Computed values

[GGA-PBEsol] TiBeCTe (#160), neutral V_{Te}, 28-atom simulation cell, with respect to the elemental phases: defect formation energy = 0.57 eV
[WC] ordered WS0.5Se1.5 (#156), Fe_{W} (next to 6 Se), 25% Fe doping (remark: doubtful: the moment doesn't fit the electron count, so bands are partly filled on this k-mesh): total spin moment ms of the cell = 1.515 μB, maximum spin magnetic moment on a single atom = 1.528 μB
[rigid-ion Morse (force field)] ZrTiO4 (Pmma), (100) surface, 5.8 Å film: specific surface energy = 1.58 J/m2
[SCAN] L12 NiFe3 (#221): calculated bandgap = 0.00 eV
[AM05] cubic ScN, (001) slab, d_slab = 15.7 Å: work function φ = 3.57 eV
[vdW-DF-cx] Ga3InP3As (#38): mean atomic volume = 22.8 Å3/atom
[MACE-MPA-0 (machine-learned potential)] ordered Ge0.25Si0.75O2 (#81), neutral V_{Si} (site 1 of 2), 24-atom simulation cell, with respect to the elemental phases: defect formation energy = 15.67 eV
[HSE06@PBE] wurtzite InP (#186), (10-10) slab, d_slab = 14.6 Å: calculated min. direct gap = 1.430 eV [lab value: InP (P63mc): band gap = 1.42 eV (nanostructure, 300 K, photoluminescence)]
[r2SCAN+SOC] PaSO (F-43m), N substituting for S, 1 in 8: substitution energy E_sub = -3.19 eV
[GGA-PBE] FeCo (#166), (10-10) slab, d_slab = 5.7 Å (remark: doubtful: it includes the strain energy of another functional's geometry): specific surface energy = 2.34 J/m2
[GGA-PBE] CoFeCaAs2 (#119), (100) slab, d_slab = 7.8 Å (remark: doubtful): specific surface energy = 1.25 J/m2
[r2SCAN+D3(BJ)] Ga2AsI (#8), isolated sheet, 1-layer slab: E_form = -0.20 eV per atom
[GGA-PBEsol] Fe2MoB4, film with its surfaces parallel to the (001) planes, slab thickness of about 12 Å: work function φ = 4.70 eV
[LDA] CoNiSi4 (P4/mmm), neutral Co-on-Ni antisite, 24-atom cell: mean density of states in a window of roughly ±0.4 eV centred on EF = 0.239 states/eV per atom
[r²SCAN] Sn2Ni2TiHf (#31): lowest ω_opt(Γ) (< 0 if imaginary) = 83.95 1/cm
[optB88-vdW] ordered Sn0.5Ge0.5 (#156), Si_{Ge} (next to 4 Ge), 1-in-12 replacement: mean density of states in a window of roughly ±0.4 eV centred on EF = 0.154 states/eV per atom
[LDA] SbInSeTe2 (R3m), sheet, 2 layers (remark: doubtful): CBM depth below vacuum = 4.47 eV
[GGA-PBE] NiPtSi2 (#31): E_form = -0.54 eV per atom
[LDA] Sn2TiZrS4Se4, isolated sheet (remark: doubtful: it includes the strain energy of another functional's geometry): mixing enthalpy ΔH_mix with respect to TiSnS2Se2 and ZrSnS2Se2 in the same 2D structure = 1.902 meV atom⁻¹
[GGA-PBEsol] TaZr4C5 (#139) (remark: without LO-TO splitting): highest Γ-point phonon frequency = 651 1/cm
[HSE06@PBE] Cd2HgS2Se (Cm), (010) surface, 4.1 Å film: valence band maximum below the vacuum level = 6.35 eV
[GGA-PBEsol] ordered Ga0.5Al1.5O3 (#146), neutral V_{Al} (site 2 of 3), supercell of 40 atoms (remark: doubtful): total spin moment ms of the cell = 2.999 μB
[WC] B11 CuTi: DOS at EF = 0.620 states/eV per atom, Fermi-surface average of vF = 3.912 10⁵ m/s
[LDA] NiCo2Si6 (#164): mean density of states in a window of roughly ±0.2 eV centred on EF = 0.233 states/eV per atom